Computed values

Task: estimate the DD-RSH-CAM result for tetragonal HfSrO3 (under biaxial strain of +3% in the (001) plane).
Answer: calculated Eg^dir 6.880 eV
When HfSrO3 (Pnma) is measured, the band gap is 6.1 eV (film, spectroscopic ellipsometry).

Task: estimate the hybrid DFT (HSE06) result for chalcopyrite SnZnAs2 [I-42d].
Answer: calculated Eg^dir 0.698 eV
In experiments on it, the band gap is 0.65 eV.